Computed values

## CuAg7O4 in R-3m, +2% biaxial strain in the (10-10) plane, other dimensions held
PBE results
mean NN distance: 2.048 Å
d_min(Ag–first shell): 2.077 Å
longest Ag–neighbour distance in the first coordination sphere: 2.166 Å

## ZrTi2Si2Ge in Cmmm, at 15 GPa
PBE results
longest Zr–neighbour distance in the first coordination sphere: 2.924 Å
volume strain εV: -10.36 %

## CaHgI3 (calcium mercury iodide) in R3c
PET-MAD-S 1.6 (machine-learned potential) results
isotropic shear modulus μ (Hill approximation): 3.80 GPa
modulus of elasticity (Hill average): 10.76 GPa
elastic constant C11: 25.23 GPa
elastic constant C12: 17.15 GPa
elastic constant C13: 20.18 GPa
elastic constant C33: 23.17 GPa

## CuAlCr4S8 (copper aluminum chromium sulfide) in F-43m, -2% (111) biaxial strain
PBEsol results
density of states within about 0.4 eV of the Fermi energy: 0.164 states/eV per atom
spin polarisation near the Fermi level: 25.36 %
largest atomic spin magnetic moment: 2.828 μ_B
elastic strain energy: 7.998 meV/atom
mean in-plane stress σ∥ (positive = tensile): -3.685 GPa
experiment: unstrained CuAlCr4S8 (F-43m): ordered moment = 2.2 μB (for Cr, 2 K, powder neutron diffraction)

## Ag-In compound AgIn in C2/m, +1.5% (001) biaxial strain
r²SCAN results
lattice parameter a: 5.063 Å
b-axis lattice constant: 3.743 Å
cell parameter along the c axis: 4.810 Å
density: 8.617 g/cm3
mean NN distance: 2.845 Å
d_min(In–first shell): 2.845 Å

## BeMg3Hg3S7 (beryllium magnesium mercury sulfide) in R3m
PBEsol+D3(BJ) results
electron effective mass m*: 0.14 m₀

## Mo4S3Se4Te in P3m1
HSE03 results
calculated bandgap energy: 0.62 eV

## LaMgGe (lanthanum magnesium germanide) in I4_1md
PBE results
cell volume per atom: 26.1 Å^3/atom

## HfSi5N8 in I-4
HSE06@PBE results
calculated smallest valence-to-conduction band gap at the same k-point: 4.872 eV

## Al3GaSe6 in R3
MACE-MPA-0 (machine-learned potential) results
lowest zone-center optical phonon frequency (negative if imaginary): 64.12 cm⁻¹

## Sn3Pb3Si2 (tin lead silicide) in Pmm2
PBEsol results
formation energy: 0.26 eV/atom

## AlB2-type zirconium diboride in P6/mmm
PBEsol results
density of states within about 0.2 eV of the Fermi energy: 0.104 states/eV per atom